First-principles data

Task: estimate the G0W0 from r2SCAN result for SrPtGe2 in Cmcm (start: r²SCAN).
Answer: G0W0 electron lifetime at 2 eV 11.9 fs, electron IMFP at 2 eV (G0W0) 5.0 nm, hot-hole lifetime at 2 eV (G0W0) 7.7 fs, G0W0 hole inelastic mean free path at 2 eV 3.1 nm and electron IMFP at 5 eV (G0W0) 1.1 nm

Q: What does DFT-r2SCAN give for Lu2Mo4O15(100) surface in P2_1/c (remark: may be polar)?
A: The surface energy σ is 0.83 J m⁻².

Q: What does r2SCAN+D4 give for 1T-HfTe2 in P-3m1?
A: The compression modulus is 25 GPa.

Task: estimate the r2SCAN+rVV10 result for 1T-vanadous chloride(0001) surface in P-3m1.
Answer: ionisation energy 5.41 eV

Q: What does AMSET without the carriers' screening of phonons (r2SCAN's bands fitted to HSE06's, with spin-orbit coupling) give for Sr3P4 in Fdd2?
A: The μ_h (AMSET, 600 K) is 3 cm²/(V s), the maximum p-type power factor at 600 K from AMSET is 8.5 μW/(cm K²), the thermoelectric power from AMSET for 10¹⁹ holes/cm³ at 600 K is 543 μV K⁻¹, the ZT_max (p-type, T = 600 K, κ_ph assumed) is 0.44, the hole drift mobility along the second-best axis at T = 600 K from AMSET is 3 cm²/(V s) and the 1/τ_POP (holes, pure crystal, 600 K) is 269.6 per ps.

Q: What does Boltzmann equation in r2SCAN give for barium gallate in P2_1/m?
A: The ratio of coherence conductivity κ_c to total lattice thermal conductivity κ_L at room temperature (BTE with the r2SCAN functional) is 7.86 %, the κ_ph anisotropy ratio (max/min, 300 K, r2SCAN-BTE) is 2.24, the r2SCAN phonon thermal conductivity κ_ph in the direction of poorest heat conduction at room temperature is 3.55 W/m·K, the ⟨Γ/ω⟩ (phonon BTE, r2SCAN, 300 K) is 3.10 % and the isotropic average of the lattice thermal conductivity tensor at room temperature (Boltzmann transport, r2SCAN meta-GGA) is 5.82 W/m·K.

Q: What does HSE06 with spin-orbit coupling give for SbS in C2/m?
A: The E_g (HSE06+SOC) is 0.00 eV, the E_inv (HSE06, negative for inverted bands) is -0.83 eV and the HSE06 topological band gap is 0.00 eV.

Task: estimate the r2SCAN+rVV10 with independent particles and HSE06's gap result for Ca5In2Sb6 in Pbam.
Answer: polarization anisotropy of the absorption onset 0.15 eV, ion-clamped dielectric constant within the independent-particle approximation (IPA) 12.56, photovoltaic efficiency limit for an absorber thickness of 500 nm 15.9 % and α(589 nm) 18.51 per μm

Q: What does r2SCAN+rVV10 give for BaAu2GeSe4 in C222_1 (temperature: 300)?
A: The maximum directional lattice thermal conductivity at room temperature from the Boltzmann transport equation with r2SCAN is 1.32 W/m·K, the κ_L (avg., isotopically pure, 300 K, r2SCAN-BTE) is 0.86 W/m·K, the 4ph scattering rate Γ_4ph normalised by the total rate for heat-carrying modes at room temperature (BTE with r2SCAN force constants) is 10.7 %, the mean free path above which phonons carry half of the heat at room temperature (Boltzmann transport, r²SCAN) is 18.3 nm, the lattice contribution to the thermal conductivity along a at room temperature (Boltzmann transport, r2SCAN functional) is 1.32 W/m·K and the lattice thermal conductivity along the b axis at room temperature (BTE, r2SCAN) is 0.61 W/m·K.

Task: estimate the DFT-r2SCAN result for C4A3 in I-43m.
Answer: formation energy per atom -3.30 eV per atom

Q: What does DFT-r2SCAN give for Ir2Si3 in P63/mmc?
A: The volume is 15.2 A^3/atom.

Q: What does DFT-r2SCAN give for Ti2GeSi in P2_1/m?
A: The compression modulus is 145 GPa.

Task: estimate the DFT-PBEsol result for Sc3IrAl3Si2 in P-62m.
Answer: magnetic moment 0.00 μB per atom

When NaNbO3 (R-3) is measured, the volume is 12.83 Å³/atom (diffraction).
Q: What does DFT-PBEsol give for ilmenite-type NaNbO3 in R-3?
A: The volume is 12.8 A^3/atom.

Q: What does AMSET (on r2SCAN's bands) give for Ba3Sc2O5I2 in I4/mmm?
A: The μ_e in the photodiode is 17.7 cm²/(V s) and the hole drift mobility in the photodiode is 10.4 cm²/(V s).

Task: estimate the DFT-r2SCAN result for W3Ni2N in P4_132.
Answer: square root of the Fermi-surface average of v_F² 1.83 10⁵ m/s, Drude plasma frequency for E ∥ a 1.58 eV, ω_p (E ∥ b) 1.58 eV and ω_p,c 1.58 eV

Task: estimate the DFT-r2SCAN result for Ca4HfN4 in P-1.
Answer: formation energy per atom -1.36 eV per atom

Task: estimate the DFT-r2SCAN result for YCu2Si2 in P4/nmm.
Answer: 1/α at 30.4 nm (TDDFT) 20.7 nm, 1/α at 58.4 nm (TDDFT) 25.8 nm, reflectance at a wavelength of 30.4 nm from time-dependent density functional theory 1.08 % and reflectance at a wavelength of 58.4 nm from time-dependent density functional theory 4 %

Q: What does ensemble Monte Carlo (on r2SCAN's valleys corrected by HSE06) give for defect chalcopyrite cadmium gallium telluride?
A: The electron drift velocity v_d at E = 20 kV/cm is 0.35 10⁷ cm/s.

Q: What does r2SCAN+U give for Bi3FeO7 in P21?
A: The mean free path at which the normalized cumulative κ_ph reaches 0.5 at room temperature in r²SCAN+U BTE calculations is 29.3 nm and the four-phonon contribution to the total scattering rate of heat-carrying phonons at room temperature (BTE, r2SCAN+U) is 7.7 %.

Q: What does r2SCAN+rVV10 give for bismuth cuprate in P4/ncc?
A: The compression modulus is 67 GPa.

Task: estimate the DFT-r2SCAN result for Sc6CAs2(100) surface in P2_1/c.
Answer: work function Φ 2.93 eV

Q: What does DFT-r2SCAN give for BiInTa2O8 in P-1?
A: The compression modulus is 147 GPa.

Q: What does DFT-HSE06 give for Tl2TiO3 in Pnma?
A: The magnetic moment is 0.00 μB per atom.